Calculated properties

| Crystal | Space group | Case | measured | Functional | Remark | Highest zone-center phonon frequency [cm-1] |
|---|---|---|---|---|---|---|
| orthorhombic PtAu5 | No. 65 | - | - | SevenNet-l3i5 (machine-learned potential) | without LO-TO splitting | 123 |
| orthorhombic ordered BaZn2AlSi0.5Ge0.5 | No. 38 | -2.25% uniaxial strain along [001], other dimensions held | - | PET-MAD-S 1.6 (machine-learned potential) | without LO-TO splitting | 355 |
| trigonal ZnGa2GeO6 | No. 164 | - | - | rVV10 | without LO-TO splitting | 733 |
| BaMgPtGe2 | I-4m2 | - | - | HSE06 | without LO-TO splitting | 274 |
| tetragonal CuAuZnSnSe4 | No. 82 | - | - | PBEsol | without LO-TO splitting | 216 |
| AgHS | Aem2 | +1.5% biaxial strain in the (100) plane | - | rVV10 | without LO-TO splitting | 2404 |
| monoclinic MoSSe | No. 11 | on the lattice of ZrSSe | MoSSe (Janus 2H-type monolayer, P3m1): highest zone-centre phonon = 441 cm⁻¹ (monolayer, 298 K, Raman) | rVV10 | without LO-TO splitting | 360 |
| monoclinic LaThN2I | No. 11 | at 2 GPa | - | MACE-MPA-0 (machine-learned potential) | without LO-TO splitting | 563 |
| BC8 silicon | - | +1% biaxial strain in the (110) plane | unstrained Si (diamond cubic, Fd-3m): highest zone-centre phonon = 520 cm⁻¹ (single crystal, micro-Raman) | PET-OMat-S (machine-learned potential) | without LO-TO splitting | 443 |
| cubic Ce3YO | No. 221 | at 0.5 GPa | - | HSE06 | without LO-TO splitting | 355 |
| tetragonal BaAgZn6 | No. 123 | - | - | PBEsol | without LO-TO splitting | 192 |
| BaNiZnH6 | P-6m2 | - | - | PBEsol | without LO-TO splitting | 1486 |
| trigonal Ga3NAs2 | No. 156 | -1.2% biaxial strain in the (10-10) plane | - | MACE-MPA-0 (machine-learned potential) | without LO-TO splitting | 528 |
| tetragonal indium bismuthide | No. 129 | +2.4% biaxial strain in the (001) plane, other dimensions held | - | r2SCAN | doubtful: it relaxed to a cell whose proportions differ from the given one's by over 8%; without LO-TO splitting | 128 |
| trigonal Ca2Al2S2Se3 | No. 164 | - | - | HSE06+D3 | without LO-TO splitting | 582 |
| SrGeAs2O8 | C2/m | - | - | PBEsol | without LO-TO splitting | 905 |
| CdZn4S3Te2 | R3m | at 1 GPa | - | HSE06 | without LO-TO splitting | 337 |
| hexagonal BaRh3B2 | No. 191 | +2% biaxial strain in the (0001) plane | - | HSE06 | without LO-TO splitting | 548 |
| rhombohedral K2BaSnI6 | No. 146 | -1.6% uniaxial strain along [11-20] | - | PBEsol | without LO-TO splitting | 109 |
| rhombohedral Ga4PBi3 | No. 160 | - | - | PET-MAD-S 1.6 (machine-learned potential) | without LO-TO splitting | 330 |
| tetragonal Cr4Ru | No. 87 | - | - | PBEsol | without LO-TO splitting | 308 |
| Mg2Co3As | R-3m | - | - | SevenNet-0 (machine-learned potential) | without LO-TO splitting | 377 |
| rhombohedral MgPt3O8 | No. 166 | - | - | rVV10 | without LO-TO splitting | 577 |
| cubic ordered Mg0.25Zn0.75Se | No. 215 | - | - | WC | without LO-TO splitting | 301 |
| InAl2BN4 | P-42m | at 5 GPa | - | PBEsol | without LO-TO splitting | 749 |
| monoclinic Cu2CdPbS2Se2 | No. 5 | - | - | r2SCAN | without LO-TO splitting | 280 |
| NbMo5 | Cmmm | - | - | PBEsol | without LO-TO splitting | 271 |
| GaSF | R3m | - | - | BLYP+D3(BJ) | without LO-TO splitting | 582 |
| hexagonal BaMgCd | No. 187 | - | - | r2SCAN | without LO-TO splitting | 173 |
| cubic CrAg3Te4 | No. 215 | - | - | HSE06 | without LO-TO splitting | 219 |
| SrW2O6 | C2/m | - | - | HSE06 | without LO-TO splitting | 797 |
| tetragonal BaPt2Zn2 | No. 139 | at 2 GPa | - | CHGNet 0.3.0 (machine-learned potential) | without LO-TO splitting | 139 |